How well do first-principles methods describe (NO2)2(S3O10) (Cc)?

Volume: calculated: r2SCAN+rVV10 13.1 Å³/atom | lab: 13.88 Å³/atom (diffraction)